| compound | symmetry | system | expt. | theory | result |
|---|---|---|---|---|---|
| Al7Si | Fm-3m, No. 225 | - | - | r2SCAN | calculated band gap 0.00 eV |
| MoTcAlSi2 | I4mm, No. 107 | - | - | r2SCAN | volume per atom 13.7 Å^3/atom |
| K3Ba3SbP2 | P-62m | - | - | r2SCAN | electronic contribution to the dielectric constant 7.24 |
| KCrO2 | R-3m | - | - | r2SCAN+U+rVV10 | density 4.31 g/cc; energy relative to competing phases -87 meV per atom |
| BaAuPbSn | Cmcm, No. 63 | - | - | PBEsol | net spin moment 0.00 μB/atom |
| ThZn4 | I4/mmm, No. 139 | - | - | r2SCAN+rVV10 | density 8.99 g/cc; energy relative to competing phases -37 meV per atom; cohesive energy per atom 2.95 eV/atom; DOS at the Fermi level 0.42 per eV per atom |
| ScBe2 | Fd-3m, No. 227 | - | - | r2SCAN | volume per atom 12.9 Å^3/atom |
| stannous tungstate (SnWO4) | P2_13, No. 198 | element: O | - | r2SCAN, with a core hole | average O 1s core-electron binding energy (CEBE) in the core-hole approach 529.19 eV; ΔE_B of O 1s (max − min over sites) 0.28 eV |
| NaHgI | Cmcm, No. 63 | - | - | r2SCAN+rVV10, from the optical spectrum | ω_p,intra 2.32 eV |
| lithium metaplumbate (Li2PbO3) | C2/c, No. 15 | - | - | r2SCAN | effective mass of electrons 0.38 m_e |
| Na5PS4Br2 | Amm2, No. 38 | - | - | PBEsol | maximum longitudinal piezoelectric stress coefficient 0.61 C/m²; hydrostatic piezoelectric charge coefficient 8.9 pC/N; maximum thickness-extensional electromechanical coupling k_t² 16.0 %; max. thickness-shear k² 64.6 %; maximum e31,f 1.26 C/m²; maximum energy harvesting figure of merit e31,f²/ε 11.8 GPa |
| Tl5O2 | R3m, No. 160 | - | - | vdW-DF3-opt2 | density 10.44 g/cc; energy relative to competing phases 25 meV per atom; DOS at the Fermi level 0.20 per eV per atom |
| chalcopyrite magnesium silicon nitride | - | - | MgSiN2 (Pna21): smallest direct gap 6.35 eV (film, optical transmittance) | r2SCAN | calculated smallest direct gap 4.28 eV |
| Y2PBr2 | P-3m1, No. 164 | - | - | r2SCAN+rVV10 | density 4.54 g/cc; energy relative to competing phases -73 meV per atom; cohesive energy per atom 5.07 eV/atom; DOS at the Fermi level 0.25 per eV per atom |
| LiPdH | P4/mmm, No. 123 | - | - | r2SCAN | α²F-weighted log-average phonon energy from r2SCAN 46.9 meV; electron–phonon coupling constant times mean square phonon energy in r2SCAN 1971 meV² |
| Sr2Sb | I4/mmm, No. 139 | - | - | r2SCAN+rVV10 | density 4.43 g/cc; energy relative to competing phases 30 meV per atom; cohesive energy per atom 3.29 eV/atom; DOS at the Fermi level 0.27 per eV per atom |
| SrTe2I | Cmcm, No. 63 | - | - | r2SCAN+rVV10 | net spin moment 0.00 μB/atom |
| K2PtS2 | Immm, No. 71 | - | - | r2SCAN | net spin moment 0.00 μB/atom |
| Ti4CNF4 | P2/m, No. 10 | wavelength: 633, thickness: 10 | - | PBEsol, for the best-conducting or the mean polarisation | ħω_p of the lowest plasmon (most conductive polarisation or polarisation average) 3.16 eV |
| BaSn3I8 | R-3m, No. 166 | - | - | r2SCAN+rVV10 | wavenumber of the softest optical phonon 12 cm^-1; highest phonon frequency 150 cm^-1 |
| PbGe2Se3 | Cmc2_1, No. 36 | - | - | r2SCAN+rVV10 | ΔH_f -0.34 eV/atom |
| ZrSnTe4 | Cmc2_1, No. 36 | - | - | r2SCAN+rVV10 | net spin moment 0.00 μB/atom |
| KSr2Ni3N3 | Pmmm | - | - | r2SCAN | volume per atom 17.9 Å^3/atom |
| ThSbTe | Immm, No. 71 | - | - | PBE | net spin moment 0.00 μB/atom |
| SrPtAl | P4/nmm, No. 129 | - | - | r2SCAN | ΔH_f -0.95 eV/atom |
| LaInSiS4 | P2_1, No. 4 | - | - | r2SCAN | volume per atom 26.7 Å^3/atom |
| VMoH4 | P4/mmm | - | - | r2SCAN | net spin moment 0.00 μB/atom |
| Ca2ZnH6 | Fm-3m, No. 225 | - | - | LDA | ΔH_f -0.49 eV/atom |
| ScHf3BN3 | Pm-3m, No. 221 | - | - | r2SCAN | density 10.90 g/cc; cohesive energy per atom 7.23 eV/atom; DOS at the Fermi level 0.16 per eV per atom |
| NaLi2Bi3 | P-3m1, No. 164 | - | - | r2SCAN | volume per atom 26.2 Å^3/atom |
| CuAlSi2As4 | I-4, No. 82 | - | - | r2SCAN with spin-orbit coupling | r2SCAN spin splitting at the conduction band minimum 0.000 meV; r²SCAN conduction-band-edge Rashba constant 0.03 eV Å; valley splitting at the valence band maximum (r2SCAN) 0.000 meV |
| Mg2PtP | P6_3/mmc, No. 194 | - | - | PBEsol | ΔH_f -0.52 eV/atom |